First-principles data

| Crystal | Space group | Theory | Volume [Å³/atom] | experimental value |
|---|---|---|---|---|
| γ-Ca2SiO4 | Pnma | MACE-MPA-0 (machine-learned potential) | 14 | volume 13.72 Å³/atom (diffraction) |